Simulation summary

With HSE06 hybrid DFT, we obtain for FePt2 (I4_1/amd) a calculated electronic band gap of 0.0 eV. Calculations on the (010) facet of Cu2S3Si (Fdd2) (16.5 Å slab) with DFT (PBEsol) yield a calculated electronic band gap of 0.7 eV. In experiments on bulk Cu2S3Si (Cc), the band gap is 2.56 eV (powder). Calculations on the (10-10) facet of Cd2Se3Zn (P31m) (12.6 Å slab) with HISS yield a calculated electronic band gap of 2.7 eV. When bulk Cd2Se3Zn (alloy, P63mc) is measured, the band gap is 1.99 eV (295 K, photoluminescence). Calculations on the (100) facet of β-Cu4Ti (6.7 Å slab) with HSE06 hybrid DFT yield a calculated electronic band gap of 0.0 eV. With OFR2, we obtain for SrNiSnPb2 (I4mm) a calculated electronic band gap of 0.0 eV. Calculations on the (100) facet of GeLaPPd (P4/nmm) (8.3 Å slab) with HSE06 hybrid DFT yield a calculated electronic band gap of 0.0 eV. Calculations on the (111) facet of Cs2I6Th (Fm-3m) (20.6 Å slab) with HSE06 hybrid DFT yield a calculated electronic band gap of 4.1 eV. Calculations on the (100) facet of EuFSbZn (P4/nmm) (8.5 Å slab) with HSE06 hybrid DFT yield a calculated electronic band gap of 1.0 eV. Calculations on Ca3Co4Ga2 (C2/m) with r²SCAN+SOC yield a calculated electronic band gap of 0.0 eV. Calculations on Al2B3GaN6 (P31m) with HSE06@PBE yield a calculated electronic band gap of 5.4 eV. Calculations on the (11-20) facet of AsCTi2 (R-3m) (4.8 Å slab) with HSE06 hybrid DFT yield a calculated electronic band gap of 0.0 eV. Calculations on a (010)-oriented film of CaMg5Sn6 (film thickness ca. 14 Å, Miller indices {110} in the underlying tetragonal lattice, Zn substitution at the outermost Mg positions) with HSE03 yield a calculated electronic band gap of 0.0 eV. With r2SCAN meta-GGA, we obtain for Pd2SnP (Pnma) a calculated electronic band gap of 0.0 eV. With DFT (PBEsol), we obtain for BiInMg (Pnma) a calculated electronic band gap of 0.0 eV. Calculations on CPZr3 (Cmcm) with HSE06 hybrid DFT yield a calculated electronic band gap of 0.0 eV. Calculations on AgCo2NbNi2 (Imm2) with HSE06 hybrid DFT yield a calculated electronic band gap of 0.0 eV. Calculations on the (100) facet of SiTi (Cmmm) (5.4 Å slab) with HSEsol yield a calculated electronic band gap of 0.0 eV. Experimentally, bulk SiTi (Pnma) has a band gap of 0 eV (metallic, no gap). With HSE06 hybrid DFT, we obtain for the (110) surface of Ta2AuAl (P4mm) (8.0 Å film) a calculated electronic band gap of 0.0 eV. Calculations on the (110) surface of GaAl2P3 (C2221) (15.5 Å film) with HSE06 hybrid DFT yield a calculated electronic band gap of 1.6 eV. With r²SCAN+D3(BJ), we obtain for GaIn5Se5Te (Cm) a calculated electronic band gap of 0.8 eV. Calculations on a (100)-oriented film of BaCuGe3 (roughly 9 angstroms thick, using the ordered phase's crystallographic axes) with r2SCAN meta-GGA yield a calculated electronic band gap of 0.0 eV. With r2SCAN meta-GGA, we obtain for Cu2GeSSeTe (P1) a calculated electronic band gap of 0.0 eV. With DFT (PBEsol), we obtain for AuIn2La3MgPt2 (Amm2) a calculated electronic band gap of 0.0 eV. With OFR2, we obtain for TiVGe (Pnma) a calculated electronic band gap of 0.0 eV. With HISS, we obtain for a 2D form of Br6Cu2Te (R-3) (number of layers: 1) a calculated electronic band gap of 3.0 eV. Calculations on the (001) facet of alpha-C3Mg2 (7.4 Å slab) with r2SCAN meta-GGA yield a calculated electronic band gap of 1.5 eV. With HSE06 hybrid DFT, we obtain for a 2D form of Br6ReTl2 (C2/m) (number of layers: 1) (remark: not the ground state) a calculated electronic band gap of 2.4 eV. With EV93, we obtain for a (11-20) film of TlCdInBr6 (about 10 Å thick) a calculated electronic band gap of 3.1 eV. Calculations on the (11-20) facet of Fe5Pt (R-3m) (5.8 Å slab) with HSE06 hybrid DFT (remark: not the ground state) yield a calculated electronic band gap of 0.0 eV. Calculations on the (100) facet of PSc5Se4 (I4/m) (12.8 Å slab) with r2SCAN meta-GGA yield a calculated electronic band gap of 0.0 eV. Calculations on the (11-20) facet of AgAl2Cu4Ni (R3m) (6.2 Å slab) with HSE06 hybrid DFT yield a calculated electronic band gap of 0.0 eV. With HSE06 hybrid DFT, we obtain for LaRh2 (P63/mmc) a calculated electronic band gap of 0.0 eV. When LaRh2 (Fd-3m) is measured, the band gap is 0 eV (a metal, no gap).